DFT results

| crystal | space group | case | functional | V/N [Å^3/atom] | observed |
|---|---|---|---|---|---|
| TiMo5Ge2 (titanium molybdenum germanide) | P-4m2, tetragonal | - | MACE-MPA-0 (machine-learned potential) | 15.3 | - |
| BeHg3Te4 (beryllium mercury telluride) | P-43m, cubic | - | optB88-vdW | 32.6 | - |
| BaWF6 (barium tungsten fluoride) | Fm-3m, cubic | ε_[001] = -2%, uniaxial | vdW-DF3-opt1 | 23.1 | - |
| In4Ge2TeS | I-4, tetragonal | - | HSE06 | 30.3 | - |
| KBrF6 | R-3m | - | LDA | 13.0 | - |
| Ta2NbMo3C3 (tantalum niobium molybdenum carbide) | P3m1, trigonal | - | r2SCAN | 13.2 | - |
| In3Ga2P2As3 | R3m | - | PBEsol | 24.9 | - |
| Ga2BP3 | Cmc21, orthorhombic | ε_[010] = +0.75%, uniaxial | PET-OMAD-S (machine-learned potential) | 16.8 | - |
| Ta2Nb3VAsP5 | Cm, monoclinic | - | SevenNet-0 (machine-learned potential) | 16.0 | - |
| Co2N (cobalt nitride) | Pnnm, orthorhombic | +0.8% (001) biaxial strain | PBEsol | 8.9 | unstrained Co2N (Pnnm): volume = 9.52 Å³/atom (diffraction) |
| La2Rh3Au | R-3m | - | HISS+SOC | 19.2 | - |
| Zr-Cu-Ga-Sn compound ZrCuGaSn | P-1, triclinic | - | MACE-MPA-0 (machine-learned potential) | 18.0 | - |